Calculated properties

HSE06+D3(BJ) predicts that Ga2In2S3Se [Cm, monoclinic] (under biaxial strain of +3% in the (100) plane) (remark: without LO-TO splitting) has a highest zone-center phonon of 334 cm⁻¹.
AM05 gives wurtzite Si0.5Ge0.5 [P63mc, hexagonal] (P = 1 GPa) (remark: without LO-TO splitting) a highest zone-center phonon of 415 cm⁻¹. As measured, Si0.5Ge0.5 (diamond-type random alloy, Fd-3m) has a highest zone-centre phonon of 490 cm⁻¹ (film, 300 K, Raman scattering).